Simulation summary

O3SiZn (space group Pnma) by rigid-ion Morse (force field) (remark: without LO-TO splitting) -> highest zone-center phonon frequency 938 cm-1
TiW (space group Cmmm), +3% uniaxial strain along [010] by EAM (force field) (remark: without LO-TO splitting) -> highest zone-center phonon frequency 282 cm-1
CdFeO2 (space group P4/mmm) by LDA (remark: without LO-TO splitting) -> highest zone-center phonon frequency 610 cm-1
In4Sb3P (space group P-43m) by PBEsol (remark: without LO-TO splitting) -> highest zone-center phonon frequency 274 cm-1
InN2Sc (space group P4/mmm) by PBE (remark: without LO-TO splitting) -> highest zone-center phonon frequency 494 cm-1
AuZn3 (space group R-3m) by PET-OMat-S (machine-learned potential) (remark: without LO-TO splitting) -> highest zone-center phonon frequency 184 cm-1
SnPbSi2O8 (space group Pm) by MACE-MPA-0 (machine-learned potential) (remark: without LO-TO splitting) -> highest zone-center phonon frequency 812 cm-1
AlCu (space group P4/mmm), +2.25% biaxial strain in the (001) plane, other dimensions held by vdW-DF-cx (remark: without LO-TO splitting) -> highest zone-center phonon frequency 238 cm-1
BiKO2 (space group P63/mmc) by SevenNet-l3i5 (machine-learned potential) (remark: without LO-TO splitting) -> highest zone-center phonon frequency 410 cm-1
Si7Sn (space group Amm2), +2% biaxial strain in the (001) plane by GFN1-xTB (tight binding) (remark: without LO-TO splitting) -> highest zone-center phonon frequency 444 cm-1
Co2Rh (space group I4/mcm) by PET-OMat-S (machine-learned potential) (remark: without LO-TO splitting) -> highest zone-center phonon frequency 328 cm-1
ScBN2 (space group R3m), on the lattice of AlBN2 by PBE (remark: without LO-TO splitting) -> highest zone-center phonon frequency 1221 cm-1
2H-Se2W (space group P63/mmc), -3.6% biaxial strain in the (0001) plane, other dimensions held by PBE+D3(BJ) (remark: without LO-TO splitting) -> highest zone-center phonon frequency 315 cm-1; vs observed: unstrained Se2W (P63/mmc): highest zone-centre phonon 310 cm⁻¹ (resonant Raman scattering)
Ni2O6Te (space group P42/mnm) by MACE-MPA-0 (machine-learned potential) (remark: without LO-TO splitting) -> highest zone-center phonon frequency 639 cm-1
Ge5Pb3 (space group P3m1) by PET-OMat-S (machine-learned potential) (remark: without LO-TO splitting) -> highest zone-center phonon frequency 231 cm-1
PtSSe (space group P-6m2) by PBE+D3(BJ) (remark: without LO-TO splitting) -> highest zone-center phonon frequency 294 cm-1
HfO4Ti (space group I-4m2), -2.4% biaxial strain in the (001) plane by PBEsol (remark: without LO-TO splitting) -> highest zone-center phonon frequency 735 cm-1
W3Cu2Al4 (space group C222) by EAM (force field) (remark: without LO-TO splitting) -> highest zone-center phonon frequency 316 cm-1
rock-salt MgS (space group Fm-3m), +2.25% biaxial strain in the (111) plane, other dimensions held by PBEsol (remark: without LO-TO splitting) -> highest zone-center phonon frequency 213 cm-1; vs observed: unstrained MgS (Fm-3m): highest zone-centre phonon 240 cm⁻¹ (infrared spectroscopy)
O4SiZr (space group P2) by r2SCAN (remark: without LO-TO splitting) -> highest zone-center phonon frequency 1092 cm-1; vs observed: O4SiZr (zircon, tetragonal, I41/amd): highest zone-centre phonon 1008 cm⁻¹ (Raman spectroscopy)
Ruddlesden–Popper Li2O7SrTa2 (space group I4/mmm) by PBEsol (remark: without LO-TO splitting) -> highest zone-center phonon frequency 776 cm-1
Mn2STe (space group P3m1) by PET-OMat-S (machine-learned potential) (remark: not the ground state; without LO-TO splitting) -> highest zone-center phonon frequency 279 cm-1
wurtzite GeSi (space group P63mc), -2.25% uniaxial strain along [1-100] by PET-MAD-S 1.6 (machine-learned potential) (remark: without LO-TO splitting) -> highest zone-center phonon frequency 418 cm-1; vs observed: Si0.5Ge0.5 (diamond-type random alloy, Fd-3m): highest zone-centre phonon 490 cm⁻¹ (film, 300 K, Raman scattering)
INi2P (space group Pmn21) by SevenNet-l3i5 (machine-learned potential) (remark: without LO-TO splitting) -> highest zone-center phonon frequency 333 cm-1